{"compound": "Mg₂Hg₂TeSe₃", "space_group": "Cm, monoclinic", "method": "SevenNet-0 (machine-learned potential)", "formation energy [eV atom⁻¹]": -0.65}
{"compound": "Cs2SrCaCl6", "space_group": "Fm-3m", "method": "r²SCAN", "formation energy [eV atom⁻¹]": -2.61}
{"compound": "L21 TiCu₂Al", "system": "+3% uniaxial strain along [110]", "method": "vdW-DF2", "electronic DOS in a window of about ±0.2 eV centered on the Fermi energy [states/eV per atom]": 0.493, "average band velocity magnitude at EF [10⁵ m/s]": 4.281, "E_strain [meV per atom]": 4.394, "applied uniaxial stress (σ > 0 for tension) [GPa]": 3.578}
{"compound": "BeZnSnPbAs4", "space_group": "I-4", "method": "HSE12", "me* [mₑ]": 0.16}
{"compound": "Bi₂O₂Se", "space_group": "I4/mmm, tetragonal", "system": "+1% biaxial strain in the (100) plane", "lab value": "unstrained Bi2O2Se (I4/mmm): a = 3.891, c = 12.21 Å (quoted from Boller 1973)", "method": "HSE", "c-axis lattice parameter [Å]": 12.37, "ρ [g/cm^3]": 9.429, "average nearest-neighbor distance ⟨dNN⟩ [Å]": 2.504, "minimum first-shell distance around O [Å]": 2.304, "maximum first-shell O–neighbour separation r_max [Å]": 2.321, "εzz (z normal to the (100) plane) [%]": -0.695}
{"compound": "LiCuC2", "space_group": "P4/mmm", "method": "SevenNet-l3i5 (machine-learned potential)", "elastic stiffness coefficient c44 [GPa]": 2.05, "Hill-averaged Poisson ratio": 0.310}
{"compound": "Na₂K₂SSe", "space_group": "P4mm, tetragonal", "method": "GGA-PBEsol", "one-third of the trace of the high-frequency dielectric tensor": 3.999, "n∞ (orientational average)": 2.000}
{"compound": "LuOF", "space_group": "Pnma, orthorhombic", "method": "GGA-PBEsol", "mean atomic volume [Å^3/atom]": 12.8}